Calculations on orthorhombic TaReS2Te2 (#44) (+3% biaxial strain in (010), no Poisson relaxation) with r²SCAN yield a mean distance to the nearest neighbour of 2.529 Å, a shortest distance from Ta to its first shell of neighbours of 2.365 Å and a longest distance from Ta to its first shell of neighbours of 2.405 Å.

With revTPSS, we obtain for WMoN2 (Pmm2) (+2% uniaxial strain along [100], other dimensions held) (remark: doubtful: the average over energy may be far from the value at the Fermi level itself, and can even change the other way) a density of states within about 0.2 eV of the Fermi level of 0.541 states/eV per atom.

With GGA-PBE, we obtain for monoclinic intermetallic BiPd (#14) a density of 11.98 g/cm³, a mean distance to the nearest neighbour of 2.894 Å, a lattice constant a of 5.720 Å, a lattice constant b of 10.83 Å, a lattice constant c of 5.752 Å and a β of the conventional cell of 100.9 °. In the lab, BiPd (sobolevskite, P63/mmc) shows a density of 11.88 g/cm³ (X-ray density).

With PW91, we obtain for trigonal hafnium tantalum niobium carbide (HfTaNbC3) (#164) (P-3m1 ordering, 33% unlike pairs) (remark: doubtful: it includes the strain energy of another functional's geometry) an energy relative to the P3m1 order of 3.577 meV/atom.

Calculations on wurtzite AlAs (P63mc) (-1.2% uniaxial strain along [11-20]) with GW (G0W0@PBE) yield a theoretical band gap of 2.21 eV. In experiments on unstrained AlAs (cubic, F-43m), the band gap is 2.16 eV (indirect).

With GGA-PBEsol, we obtain for tetragonal cesium potassium fluoride (CsKF2) (#123) (constrained to the CsRbF2 lattice) a lowest optical phonon at the zone centre (negative if imaginary) of -64.66 cm⁻¹.

Calculations on HfSiS (P4/nmm) with PBE+D3(BJ) yield a density of 8.169 g/cm³, a mean distance to the nearest neighbour of 2.574 Å, a lattice constant a of 3.497 Å, a lattice constant c of 7.932 Å and a mean distance from the S site to its 4 nearest neighbours of 2.625 Å. When HfSiS (P4/nmm) is measured, a = 3.52, c = 8 Å (tetragonal PbFCl type).

With GGA-PBE, we obtain for InGaP2 (Pmmn) a density of states within about 0.2 eV of the Fermi level of 0.476 states/eV per atom.

Calculations on Si2GeO6 (C222) (+1.5% biaxial strain in the (100) plane) with PBE0@PBE yield a theoretical band gap of 6.97 eV.

With MACE-MPA-0 (machine-learned potential), we obtain for cubic nickel monosilicide (#216) a formation energy of 0.27 eV/atom. As measured, NiSi (Pnma) has a formation enthalpy of -85.9 kJ/mol.

With MACE-MPA-0 (machine-learned potential), we obtain for tetragonal iron nickel oxide (FeNiO2) (#123) (remark: without LO-TO splitting) a highest zone-center phonon of 429 cm-1.

Calculations on rock-salt RbBr (Fm-3m) with GGA-PBE (remark: without LO-TO splitting) yield a highest zone-center phonon of 81 cm-1. When RbBr (Fm-3m) is measured, the highest zone-centre phonon is 88 cm⁻¹ (film, far-infrared transmission).

With HSE06@PBE, we obtain for orthorhombic K4Ag2AsBi (#38) (+3% biaxial strain in (001), no Poisson relaxation) a theoretical smallest direct gap of 1.610 eV.

With GGA-PBEsol, we obtain for hexagonal magnesium sulphide (#186) (under biaxial strain of -2% in the (0001) plane) a volume of 22.0 Å³/atom. When unstrained MgS (Fm-3m) is measured, the volume is 17.61 Å³/atom (diffraction).

With DFT-LDA, we obtain for fluorite magnesium difluoride an electron effective mass of 0.50 m_e.

Calculations on monoclinic hafnium niobium nitride (HfNbN2) (#8) with r²SCAN yield a lattice constant a of 16.36 Å, a lattice constant b of 3.141 Å, a lattice constant c of 5.505 Å, a density of 11.14 g/cm³, a mean distance to the nearest neighbour of 2.205 Å and a β of the conventional cell of 108.8 °.

Calculations on monoclinic Ga4Al2SbPAs4 (#5) with HSE06@PBE yield a theoretical band gap of 1.31 eV.

With PET-MAD-S 1.6 (machine-learned potential), we obtain for an atomically thin sheet of GeBiSbTe4 (in-plane uniaxial ε = +2%, ⊥ shortest lattice translation) an energy relative to the unstrained cell of 1.945 meV/atom and a uniaxial stress, positive in tension of 1.369 N/m.

With GGA-PBEsol, we obtain for tetragonal potassium bismuth tin oxide (KBiSn2O6) (#123) a formation energy of -1.56 eV/atom.

With GGA-PBEsol, we obtain for gamma-CuI (F-43m) (-2.25% biaxial strain in the (111) plane) a lattice constant a of 5.893 Å, a density of 6.188 g/cm³, a mean distance to the nearest neighbour of 2.552 Å, a shortest distance from I to its first shell of neighbours of 2.552 Å, a longest distance from I to its first shell of neighbours of 2.554 Å and a strain normal to the (111) plane of 1.939 %. As measured, unstrained CuI (cubic, F-43m) has a density of 5.67 g/cm³ (298 K). As measured, unstrained CuI (γ, zinc blende, F-43m) has a = 6.058 Å (298 K).

With DFT-LDA, we obtain for RhIr3O8 (Cmmm) a volume of 10.3 Å³/atom.

With GGA-PBEsol, we obtain for orthorhombic tantalum tungsten molybdenum phosphide (TaWMoP3) (#38) a density of states within about 0.2 eV of the Fermi level of 0.416 states/eV per atom.

Calculations on orthorhombic barium calcium titanium oxide (BaCaTi2O6) (#25) (under uniaxial strain of +3% in the [010] direction) with HSE03 yield a theoretical band gap of 3.04 eV.

With GGA-PBE, we obtain for a sheet of Sb2Te3 (-3% biaxial strain in its plane) an energy relative to the unstrained cell of 14.85 meV/atom and a mean in-plane stress, positive in tension of -2.592 N/m.